Calculated properties

SCAN predicts that hafnium iridium hydride (HfIr3H) (space group Pm-3m) has a formation enthalpy of -0.7 eV per atom.

r2SCAN gives BaWO3F2 (space group P2_1/c) a formation enthalpy of -3.1 eV per atom.

r2SCAN+rVV10 gives (SF3)(BF4) (space group Cmc2_1) a formation enthalpy of -2.4 eV per atom. Measurements on (SF3)(BF4) (phase not stated) find a formation enthalpy of -2025 kJ/mol, or -2.332 eV/atom (298 K).

r2SCAN predicts that Sc2AsSe (space group I4_1/amd) has a formation enthalpy of -1.8 eV per atom.

r2SCAN predicts that MgHfPt2Sb2 (space group I-42d) has a formation enthalpy of -1.0 eV per atom.

r2SCANh predicts that Rb4Hf4Ge3O16 (space group R3m) has a formation enthalpy of -2.7 eV per atom.

r2SCAN gives yttrium indium nitride (Y2InN) (space group Cmcm) a formation enthalpy of -1.2 eV per atom.

r2SCAN predicts that Ag2SiO3 (space group P2_1/c) has a formation enthalpy of -1.6 eV per atom.

r2SCAN gives Li2Ni6RhH9 (space group P-3m1) a formation enthalpy of -0.1 eV per atom.

r2SCAN gives tetragonal Mo2N a formation enthalpy of -0.3 eV per atom. Experimentally, it has a formation enthalpy of -81.9 kJ/mol (at 298 K, by combustion calorimetry).

r2SCAN gives calcium telluride (CaTe2) (space group Pa-3) a formation enthalpy of -1.2 eV per atom.

r2SCAN+U gives silver manganese oxide (Ag4Mn3O8) (space group P4_12_12) a formation enthalpy of -1.2 eV per atom.

HSE06 gives mercury titanium oxide (HgTi3O7) (space group Cc) a formation enthalpy of -2.6 eV per atom.

r2SCANh predicts that lutetium tungsten oxide (Lu2W3O12) (space group P-42_1m) has a formation enthalpy of -2.8 eV per atom.

r2SCAN gives Zr2H3S2 (space group R-3m) a formation enthalpy of -1.0 eV per atom.

r2SCAN+U predicts that Mg2Zn3Ti5O15 (space group R-3) has a formation enthalpy of -2.9 eV per atom.